Calculated properties

Sc2YAlO6 [R-3] was studied in r²SCAN, where its theoretical direct band gap equals 5.102 eV.
the magnesium rhodium nickel carbide MgRhNi₂C [No. 123] was studied in GGA-PBEsol, where its density of states N(E) averaged over approximately EF ± 0.2 eV equals 0.664 states/eV per atom, its Voigt–Reuss–Hill shear modulus equals 83.15 GPa, its Hill-averaged Young's modulus equals 219.5 GPa, its elastic stiffness coefficient c11 equals 329.5 GPa, its elastic stiffness coefficient c12 equals 136.8 GPa and its elastic stiffness coefficient c13 equals 117.6 GPa.
Within PET-OMAD-S (machine-learned potential), intermetallic Ag₃AuIn₈ [No. 221] is found to have an atomic volume of 23.4 Å3/atom.
Within r2SCAN-L, the scandium aluminum nitride ScAlN₂ [No. 166] is found to have an atomic volume of 9.8 Å3/atom.
intermetallic Nb₂ZnGa₅ [No. 65] was studied in MS1, where its density of states N(E) averaged over approximately EF ± 0.2 eV equals 0.258 states/eV per atom.
Within HSE06, Fe₆BGe₂ [No. 189] (remark: doubtful: the cells may be in different spin or electronic states, so their differences needn't come from the stated change) is found to have a density of states N(E) averaged over approximately EF ± 0.4 eV of 0.365 states/eV per atom, a spin polarization around the Fermi energy of -24.57 % and a maximum atom-resolved spin moment of 3.047 Bohr magnetons.
the titanium cobalt germanide TiCoGe [No. 189] (-1.2% [112̄0] uniaxial strain) was studied in r2SCAN+rVV10, where its density of states N(E) averaged over approximately EF ± 0.2 eV equals 0.591 states/eV per atom, its spin polarization around the Fermi energy equals 15.52 %, its maximum atom-resolved spin moment equals 0.637 Bohr magnetons, its total energy per atom referenced to zero strain equals 1.231 meV/atom and its uniaxial stress (+ tensile, − compressive) equals -2.466 GPa.
intermetallic RhCuAl₃ [No. 107] was studied in MACE-MPA-0 (machine-learned potential), where its atomic volume equals 14.1 Å3/atom.
the vanadium niobium tantalum carbide VNb₂TaC₄ [No. 25] (lattice fixed to that of TiNb₂TaC₄) was studied in r²SCAN, where its theoretical bandgap equals 0.00 eV.
Pd₂Ni₂GeSi [No. 99] was studied in PET-OMat-S (machine-learned potential), where its enthalpy of formation equals -0.56 eV per atom.
In₂SeCl₄ [No. 139] was studied in rev-vdW-DF2, where its atomic volume equals 30.8 Å3/atom.
GaPSSe₃ [No. 1] was studied in GGA-PBEsol, where its crystallographic density Dx equals 4.161 g cm⁻³, its average nearest-neighbor distance equals 2.183 Å, its lattice parameter along the a axis equals 5.634 Å, its unit-cell edge length b equals 5.719 Å, its lattice parameter c equals 6.044 Å and its ⟨d⟩ from the P site to its 4 NNs equals 2.181 Å.
Within rVV10, NiC2N2SeS [Cm] (+1.5% uniaxial strain along [010]) is found to have an atomic volume of 16.9 Å3/atom.
In₄TeSeS₂ [No. 160] was studied in rVV10, where its atomic volume equals 30.5 Å3/atom.
Within PBEsol+D3(BJ), the lanthanum lithium oxide LaLiO₂ [No. 166] is found to have an atomic volume of 17.4 Å3/atom.
intermetallic TaNbMo₆ [No. 38] was studied in PET-OMAD-S (machine-learned potential), where its enthalpy of formation equals -0.09 eV per atom.
MgHgS2 [R-3m] was studied in N12, where its enthalpy of formation equals -0.62 eV per atom.
Within r²SCAN, Ga2AlSb2As [Imm2] (remark: doubtful) is found to have an average electron effective mass of 0.21 m_e.
Within optB88-vdW, the lutetium osmium silicide LuOs₂Si₂ [No. 139] is found to have a density of states N(E) averaged over approximately EF ± 0.4 eV of 0.553 states/eV per atom.
Within GGA-PBEsol, intermetallic Hf₃RuGa₂ [No. 123] is found to have a density of states N(E) averaged over approximately EF ± 0.2 eV of 0.725 states/eV per atom, a direction-averaged Drude plasma frequency of 4.016 eV, an in-plane Drude plasma frequency of 4.142 eV, a ħω_p,c of 3.753 eV, a ⟨ρλ⟩ (orientational average) of 12.75 10⁻¹⁶ Ω m² and a bulk resistivity × MFP, basal plane of 12.04 10⁻¹⁶ Ω m².
Within TM, the silver cadmium tin telluride Ag₂CdSnTe₄ [No. 121] is found to have an enthalpy of formation of -0.10 eV per atom.
Within LDA, intermetallic NiGaSn [No. 216] is found to have an enthalpy of formation of -0.33 eV per atom.
Within LDA, RePt8 [I4/mmm] (remark: doubtful: it includes the strain energy of another functional's geometry) is found to have an enthalpy of formation of -0.04 eV per atom.
the lithium barium strontium phosphide Li₃Ba₂SrP₃ [No. 155] was studied in r²SCAN, where its average electron effective mass equals 0.23 m_e.
Within EV93, the cesium potassium bismuth oxide CsKBi₂O₅ [No. 1] is found to have an average electron effective mass of 1.33 m_e.
Ta3Ga [Pmmn] was studied in r2SCAN+SOC, where its enthalpy of formation equals -0.05 eV per atom.
intermetallic Ta₂RuAl₃ [No. 166] was studied in GGA-PBEsol, where its resistivity ρ at 300 K equals 50.0 μΩ·cm.
Within r2SCANh, the vanadium gallium oxide V₃GaO₈ [No. 8] is found to have a magnetic moment per atom of 0.17 μB/atom.
Within GGA-PBEsol, MgCd3S3Se [P3m1] (at 4 GPa) is found to have a lowest zone-center optical phonon frequency (negative if imaginary) of 25.62 cm^-1.
Within HSE06, wurtzite cadmium(II) oxide is found to have an atomic volume of 16.5 Å3/atom. In experiments on CdO (Fm-3m), the volume is 12.94 Å³/atom (diffraction).
PbIn₄P₄Se [No. 160] was studied in RS-DDH+SOC, where its theoretical direct band gap equals 1.022 eV.
CaCo2SiSb [I4mm] was studied in HSE06, where its atomic volume equals 16.8 Å3/atom.